DFT results

Formula, Symmetry, System, Method, Result, expt.
MnBeZn2O4, I-42m, -0.8% uniaxial strain along [110], HSE06 hybrid DFT, lowest optical phonon at the zone centre (negative if imaginary) 153.7 cm⁻¹, -
InCuSr2O3S, P4/nmm, -0.8% biaxial strain in the (001) plane, HSE06 hybrid DFT, lattice constant a 4.059 Å; lattice constant c 15.67 Å; density 5.577 g/cm³; mean distance to the nearest neighbour 2.260 Å; shortest distance from In to its first shell of neighbours 2.067 Å; longest distance from In to its first shell of neighbours 2.087 Å, unstrained InCuSr2O3S (P4/nmm): a = 4.092 Å (powder XRD)
HfBaN2, P4/nmm, -, r²SCANh, calculated band gap 2.3 eV, "band gap = 2.17 eV (polycrystal, optical absorption edge)"
FeO2 (iron dioxide), P42nm, +1.6% uniaxial strain along [100], DFT (PBEsol), magnetic moment 0.0 μB per atom, -
AlMoW2, Ama2, -, DFT (PBEsol), volume 15 Å³ per atom, -
CuGdO2, P63/mmc, -, r2SCAN meta-GGA, elastic constant C44 12.22 GPa; largest spin moment on one atom 6.916 μB; Poisson's ratio (Hill average) 0.380, -
MgSc2HfO6, R-3, -, DFT (PBEsol), lowest optical phonon at the zone centre (negative if imaginary) 130.5 cm⁻¹; mean electronic relative permittivity 4.158; long-wavelength refractive index (mean over directions) 2.039; birefringence (extraordinary less ordinary index) -0.349, -
RuHf3N4, Cmmm, -, DFT (PBEsol), lowest optical phonon at the zone centre (negative if imaginary) -134.3 cm⁻¹, -
AgMoHf2, P4/mmm, -, r2SCAN meta-GGA, "resistivity times mean free path, ρλ (in the basal plane) 11.22 10⁻¹⁶ Ω m²; resistivity times mean free path, ρλ (along c) 10.51 10⁻¹⁶ Ω m²", -
AlZr6C, R-3, -, MACE-MPA-0 (machine-learned potential), lowest optical phonon at the zone centre (negative if imaginary) 63.95 cm⁻¹, -
Sr4SeS2Te, Pmmm, -, PET-MAD-S 1.6 (machine-learned potential), bulk modulus 45 GPa, -
Bi3Zn4Ba2P, C222, -, HSE06 hybrid DFT, formation energy -0.4 eV per atom, -
AgCuHf, I4mm, -, vdW-DF-C09, formation energy 0.0 eV per atom, -
Zn2Si, Fm-3m, -, DFT (PBEsol), formation energy 0.1 eV per atom, -
BiLi2CsBr6, R-3, +1% biaxial strain in the (10-10) plane, r2SCAN meta-GGA, "energy relative to the unstrained cell 0.554 meV/atom; mean in-plane stress, positive in tension 0.234 GPa", -
ZrYP2, R-3m, -, r²SCAN+SOC, density of states within about 0.2 eV of the Fermi level 0.374 states/eV per atom; mean Fermi velocity 6.503 10⁵ m/s, -